Simulation summary

Compound  Symmetry  Case  experimental value  Method  Remark  Result
La3PTe2  I4/mmm  -  -  DFT (PBEsol)  -  volume 30.6 Å³ per atom
CaH2O2  P-3m1, no. 164  2D sheet, 2 monolayers  -  HSE06@PBE  -  ionization potential 6.25 eV
Fe3Co  Cmmm  (010) surface, 6.0 Å film  -  SevenNet-0 (machine-learned potential)  -  surface energy 1.57 J/m²
Janus SnSSe  P3m1  under +0.8% of biaxial strain in the (0001) plane  SnSSe (alloy, P-3m1): band gap = 1.59 eV (nanostructure, diffuse reflectance)  DFT-LDA  -  theoretical widest gap near the Fermi level 0.516 eV; theoretical gap between filled and empty levels 0.516 eV
GeSi4C  Imm2  neutral Si-on-Ge antisite, 30-atom cell, from the pure elements  -  DFT (PBEsol)  -  formation energy -0.41 eV
CuHg3S4  Pmm2  -  -  PET-MAD-S 1.6 (machine-learned potential)  -  formation energy -0.21 eV per atom
Cd4Zn4Se3Te5  Pm, no. 6  -  -  r2SCAN meta-GGA  -  mean distance from Zn to its 4 nearest neighbours 2.590 Å
Cs5Sr2BiSb2  I4mm, no. 107  (100)-oriented surface, thickness t = 9.0 Å  -  PET-OMAD-S (machine-learned potential)  doubtful: the cells may differ in a second way, such as a distortion that only some of them made, so their differences needn't come from the stated change  surface energy 0.26 J/m²
ordered W0.25Mo0.75S2  Cm, no. 8  chlorine atom occupying a sulfur lattice site (site 6 of 6), doped with 4.17% chlorine  -  DFT (PBE)  doubtful  net spin moment of the cell 0.000 μB; largest spin moment on one atom 0.000 μB
LiBiCl2Br2  Cmmm  -  -  r2SCAN+rVV10  -  volume 28.3 Å³ per atom
ordered Sc0.8Al0.2N  C2/m, no. 12  (100)-oriented surface, thickness t = 13.5 Å  -  optB86b-vdW  -  work function 3.53 eV
ordered Sn0.25Ge0.125Si0.625  Amm2, no. 38  neutral silicon-on-germanium antisite, 32 atoms per supercell, pure elements as reference  -  rSCAN  doubtful: it includes the strain energy of another functional's geometry  formation energy 0.05 eV
NbWTe4  P-6m2  -  -  rev-vdW-DF2  -  density of states within about 0.4 eV of the Fermi level 0.473 states/eV per atom
ilmenite-type magnesium metastannate  -  (11-20)-oriented surface, thickness t = 10.5 Å  -  r2SCAN+D3(BJ)  doubtful: it includes the strain energy of another functional's geometry  surface energy 2.01 J/m²
ordered Al0.25Ga0.75N  P3m1, no. 156  neutral gallium-site vacancy (site 2 of 3), periodic cell with 32 atoms  Al0.25Ga0.75N (alloy): optical gap = 4.2 eV (film, nanostructure, 10 K, approximate absorption edge, waveguide layer in GaN quantum dot heterostructure, photoluminescence excitation)  r2SCAN meta-GGA  -  theoretical widest gap near the Fermi level 0.851 eV; theoretical gap between filled and empty levels 0.619 eV
stishovite (silicon dioxide)  -  neutral silicon-site vacancy, periodic cell with 24 atoms  -  revPBE+D3(BJ)  doubtful: the moment doesn't fit the electron count, so bands are partly filled on this k-mesh  net spin moment of the cell 3.458 μB; largest spin moment on one atom 0.509 μB